DFT results

cubic LAO, +4.5% biaxial strain in (111), no Poisson relaxation
functional: GW (G₀W₀@PBE)
theoretical smallest direct gap: 4.527 eV
experiment: unstrained LaAlO3 (perovskite, R-3c): band gap = 5.6 eV

orthorhombic ordered Ga₀.₅Al₀.₅P₀.₇₅As₀.₂₅ (space group Amm2)
functional: HSE06@PBE
theoretical smallest direct gap: 2.167 eV

SnPbHf2O6 (space group Amm2), +2% biaxial strain in the (010) plane
functional: DFT-PBE
theoretical smallest direct gap: 2.453 eV

InAlSb2 (space group P-4m2), +2% biaxial strain in the (110) plane, other dimensions held
functional: revPBE
theoretical smallest direct gap: 0.271 eV

ordered GeS₁.₂₅Se₀.₇₅, nanosheet, same cell size and shape as Sn₄S₅Se₃
functional: DFT-HSE06
theoretical smallest direct gap: 1.136 eV

orthorhombic GeTiO₃ (space group Amm2), under an applied pressure of 16 GPa
functional: DFT-PBEsol
theoretical smallest direct gap: 2.433 eV

orthorhombic ordered Ba₀.₅Ca₀.₅HfO₃ (space group Amm2)
functional: DFT-r2SCAN
theoretical smallest direct gap: 4.581 eV

bismuth(III) sulfide, nanosheet
functional: DFT-HSE06
theoretical smallest direct gap: 2.042 eV

cubic magnesium hexafluorozirconate, under an applied pressure of 20 GPa
functional: HSE06@PBE
theoretical smallest direct gap: 10.14 eV

WS3 (space group P4/ncc)
functional: DFT-PBEsol
theoretical smallest direct gap: 0.930 eV

trigonal ordered Hf₀.₅Zr₀.₅S₂ (space group P3̄m1)
functional: DFT-HSE06
theoretical smallest direct gap: 2.418 eV

SnGe2O6 (space group C222)
functional: mBJ
theoretical smallest direct gap: 4.897 eV

tetragonal Na₂CuInP₂ (space group P4̄m2)
functional: HSE03
theoretical smallest direct gap: 0.589 eV

trigonal Sc₂InN₃ (space group P3̄m1), under an applied pressure of 3 GPa
functional: DFT-PBE
theoretical smallest direct gap: 2.105 eV

titanium dioxide-II (space group Pbcn), under biaxial strain of -1.5% in the (010) plane
functional: mBJ
theoretical smallest direct gap: 3.411 eV
experiment: unstrained TiO2 (anatase, I41/amd): smallest direct gap = 3.5 eV

HfTi3O8 (space group P2), +3% biaxial strain in the (001) plane
functional: DFT-r2SCAN
theoretical smallest direct gap: 3.122 eV

BiSbSeTe₂, nanosheet, in-plane uniaxial ε = +1.6%, ⊥ shortest lattice translation
functional: HSE06@PBE
theoretical smallest direct gap: 1.364 eV

hexagonal MoSn₂ (space group P6₂22)
functional: AM05
theoretical smallest direct gap: 0.346 eV

trigonal ordered In₀.₅Ga₀.₅N (space group P3m1), under an applied pressure of 9 GPa
functional: PBE0@PBE
theoretical smallest direct gap: 2.236 eV
experiment: In0.5Ga0.5N (alloy, wurtzite, P63mc): band gap = 1.75 eV (film, 295 K, optical absorption)

orthorhombic ordered In₀.₇₅Ga₀.₂₅P₀.₇₅As₀.₂₅ (space group Pmm2), under biaxial strain of -1.2% in the (001) plane
functional: HSE06@PBE
theoretical smallest direct gap: 1.177 eV

monoclinic WTeMo₂O₁₂ (space group Cm), -1.5% biaxial strain in (001), no Poisson relaxation
functional: DFT-PBEsol
theoretical smallest direct gap: 1.150 eV

SnC (space group P63mc)
functional: GW (G₀W₀@PBEsol)
theoretical smallest direct gap: 1.410 eV

triclinic ordered MgSi₀.₇₅Ge₀.₂₅N₂ (space group P1)
functional: LAK
theoretical smallest direct gap: 5.138 eV

hexagonal KCdCO₃F (space group P6̄m2)
functional: DFT-PBE
theoretical smallest direct gap: 1.810 eV
experiment: optical gap = 5.11 eV (powder, diffuse reflectance)

h-boron nitride (space group P6₃/mmc), under biaxial strain of -0.5% in the (0001) plane
functional: DFT-PBE
theoretical smallest direct gap: 3.571 eV
experiment: BN (hexagonal (h-BN), P63/mmc): smallest direct gap = 6.4 eV (film, 300 K, photocurrent spectroscopy)

tetragonal Na₂PdI₆ (space group I4/mmm)
functional: DFT-HSE06
theoretical smallest direct gap: 1.123 eV

monoclinic ordered Ge₀.₅Sn₂.₅N₄ (space group Pm)
functional: DFT (LDA)
theoretical smallest direct gap: 0.425 eV

hexagonal In₂SbI (space group P6₃mc), under biaxial strain of -1% in the (0001) plane
functional: DFT-HSE06
theoretical smallest direct gap: 1.196 eV

orthorhombic SiPBr (space group Ima2), uniaxial strain ∥ [001]: +2%
functional: r2SCAN+D3(BJ)
theoretical smallest direct gap: 1.440 eV

ilmenite-type lithium tantalate (space group R3̄)
functional: r2SCAN0
theoretical smallest direct gap: 7.227 eV
experiment: LiTaO3 (R3c): smallest direct gap = 4.9 eV (298 K)

tetragonal ordered Sr₀.₅Ca₀.₅TiO₃ (space group I4mm)
functional: PBEsol+U
theoretical smallest direct gap: 2.308 eV

silicon-I
functional: WC+SOC
theoretical smallest direct gap: 2.503 eV
experiment: smallest direct gap = 3.5 eV (approximate value)